DFT results

## Bi2 Ca3 Ge3 O12 [No. 230]
r2SCAN results
cell volume per atom: 14 Å3/atom

## Ca3 In2 P4 [No. 58]
r2SCAN+rVV10 results
cell volume per atom: 24 Å3/atom

## layered LiTiO₂ [No. 166]
PBEsol results
cell volume per atom: 9 Å3/atom

## Os1 Sb1 Tc1 Ti1 [No. 129]
r2SCAN+rVV10 results
cell volume per atom: 15 Å3/atom

## Be2 P3 Si1 [No. 44]
r2SCAN results
cell volume per atom: 16 Å3/atom

## Cl1 S1 Sc1 [No. 59]
rev-vdW-DF2 results
cell volume per atom: 23 Å3/atom

## Bi1 Li2 Pb1 [No. 139], non-spin-polarized
r2SCAN+rVV10 results
cell volume per atom: 23 Å3/atom

## Cu1 S3 Sc1 Sr1 [No. 63]
r2SCAN results
cell volume per atom: 20 Å3/atom

## Al1 Li1 O2 [No. 42]
r2SCAN results
cell volume per atom: 13 Å3/atom
expt.: Al1 Li1 O2 (P41212): volume 10.52 Å³/atom (diffraction)

## SrLaBr5 [P63/m]
r2SCAN results
cell volume per atom: 32 Å3/atom

## Te5I2 [R-3m]
vdW-DF-cx results
cell volume per atom: 34 Å3/atom

## Mg2 P2 Sr1 [No. 164]
r2SCAN results
cell volume per atom: 23 Å3/atom

## K5Li4Au [P-3m1]
r2SCAN results
cell volume per atom: 44 Å3/atom

## Rb2InCrI6 [P-1]
r2SCAN results
cell volume per atom: 42 Å3/atom

## Li2CuP2 [Immm]
r2SCAN results
cell volume per atom: 15 Å3/atom

## I8 Y5 [No. 12]
r2SCAN+rVV10 results
cell volume per atom: 37 Å3/atom

## Ba2 Fe2 Li1 N3 [No. 15]
r2SCAN results
cell volume per atom: 17 Å3/atom

## H1 I1 Sr1 [No. 187]
r2SCAN+rVV10 results
cell volume per atom: 25 Å3/atom
expt.: H1 I1 Sr1 (P4/nmm): volume 26.91 Å³/atom (diffraction)

## H6 Mg1 Ta4 [No. 166]
r2SCAN results
cell volume per atom: 10 Å3/atom

## Li7Ba2Au [R3m]
r2SCAN results
cell volume per atom: 29 Å3/atom

## AcRhIn5 [P4/mmm]
r2SCAN results
cell volume per atom: 25 Å3/atom

## In4 Pd1 Pt1 [No. 123]
r2SCAN results
cell volume per atom: 22 Å3/atom

## Cs1 Hg1 Sb1 [No. 194]
PBEsol results
cell volume per atom: 39 Å3/atom

## CsYCdSe3 [Cmcm]
r2SCAN results
cell volume per atom: 32 Å3/atom
expt.: volume 30.91 Å³/atom (153 K, diffraction)